Computed values

r2SCAN+D3(BJ) predicts that K2LiSb in R3m has a V/N of 32 Å^3/atom.

r²SCAN gives YAlP2 in P3m1 a V/N of 26 Å^3/atom.

HSE03+SOC predicts that Ag3SO4F in P-43m has a V/N of 14 Å^3/atom.

r²SCAN predicts that GaAl2P3 in I-4m2 (-1% biaxial strain in the (001) plane) has a V/N of 20 Å^3/atom.

rVV10 predicts that germanium(II) oxide (GeO) in I4/m has a V/N of 18 Å^3/atom.

PET-OMat-S (machine-learned potential) predicts that MgPb2Se3 in P-3m1 (+2.4% (0001) biaxial strain) has a V/N of 28 Å^3/atom.

In experiments on unstrained CdS (F-43m), the volume is 24.81 Å³/atom (diffraction). r²SCAN predicts that rock-salt cadmium sulphide (under uniaxial strain of +1.5% in the [001] direction) has a V/N of 20 Å^3/atom.

PBEsol0 predicts that ZnGa2Se2 in R-3m has a V/N of 26 Å^3/atom.

MACE-MPA-0 (machine-learned potential) predicts that TaTiV2N4 in Pmm2 has a V/N of 10 Å^3/atom.

r²SCAN predicts that Sr6Ca2N4Se in R3m (+0.8% (0001) biaxial strain) has a V/N of 27 Å^3/atom.

optB86b-vdW gives Pd2Ag2Zn in I4/mmm a V/N of 15 Å^3/atom.

PET-MAD-S 1.6+D3(BJ) (machine-learned potential) gives ordered BeZnSe0.5S1.5 in Cm a V/N of 17 Å^3/atom.

GGA-PBEsol gives CsSnAlF6 in P1 a V/N of 18 Å^3/atom.

PET-OMat-S (machine-learned potential) predicts that ordered HgAs1.5P0.5 in Pc has a V/N of 28 Å^3/atom.

r²SCAN gives RbBrF in I4/mmm a V/N of 27 Å^3/atom.

PET-OMat-S (machine-learned potential) gives FePdCu2 in P4mm a V/N of 13 Å^3/atom.

MACE-MPA-0 (machine-learned potential) predicts that Sr2IrPtN2 in Pmmm has a V/N of 19 Å^3/atom.

Measurements on unstrained Li2Ga (Cmcm) find a volume of 15.83 Å³/atom (diffraction). r²SCAN predicts that Li2Ga in Cmcm (under uniaxial strain of +1% in the [010] direction) has a V/N of 15 Å^3/atom.

LDA predicts that ordered Sn0.5Ge0.5Se2 in C2/m (-0.75% (100) biaxial strain) has a V/N of 23 Å^3/atom.

r²SCAN predicts that BeZn2Te3 in P3m1 (at 1 GPa) has a V/N of 26 Å^3/atom.

PET-OMAD-S+D3(BJ) (machine-learned potential) gives ordered In0.25Ga0.75As in Amm2 a V/N of 23 Å^3/atom.

WC predicts that TiTa2C2 in Immm has a V/N of 13 Å^3/atom.

GGA-PBEsol gives Pd3Al in R-3m a V/N of 14 Å^3/atom.

GFN1-xTB (tight binding) gives ordered Si0.125Ge0.875 in P-4m2 (at 8 GPa) a V/N of 22 Å^3/atom.